Simulation summary

Within HSE06@PBE, cubic barium zirconate [Pm-3m] (under biaxial strain of -1.5% in the (001) plane) is found to have a calculated band gap Eg of 4.96 eV. Experiment gives unstrained BaZrO3 (Pm-3m) a band gap of 4.97 eV (powder, 295 K, diffuse reflectance). Within GW (G₀W₀@PBE), wurtzite GaN [P63mc] (+0.5% uniaxial strain along [11-20]) is found to have a calculated band gap Eg of 3.01 eV. In experiments on unstrained GaN (2H, P63mc), the band gap is 3.39 eV (300 K). Within LAK, HgAsNI2 [Amm2] (in the HgPNI2 lattice) is found to have a calculated band gap Eg of 1.36 eV. rock-salt aluminum arsenide (under biaxial strain of +1.5% in the (001) plane) was studied in LAK, where its calculated band gap Eg equals 0.00 eV. Experiment gives unstrained AlAs (F-43m) a band gap of 2.2 eV (0 K). Within AM05, L12 MnNi3 [Pm-3m] is found to have a calculated band gap Eg of 0.00 eV. In the lab, it shows a band gap of 0 eV (ordered fcc, metallic, no gap). MgPb2SeTe2 [P3m1] (pressurized to 3 GPa) was studied in PBE (remark: doubtful: the gap is so narrow that the bands may be crossed or inverted), where its calculated band gap Eg equals 0.11 eV. ordered In0.5Al0.5N [P3m1] was studied in r2SCAN, where its calculated band gap Eg equals 1.38 eV. In experiments on In0.5Al0.5N (alloy, wurtzite, P63mc), the optical gap is 2.56 eV (film, sputtered on sapphire, degenerate n-type 10^20-10^21 cm-3, Burstein-Moss shifted). rock-salt AgCl [Fm-3m] (-3% biaxial strain in the (111) plane, other dimensions held) was studied in HSE06@PBE, where its calculated band gap Eg equals 2.31 eV. In the lab, unstrained AgCl (Fm-3m) shows a band gap of 3.2 eV (indirect).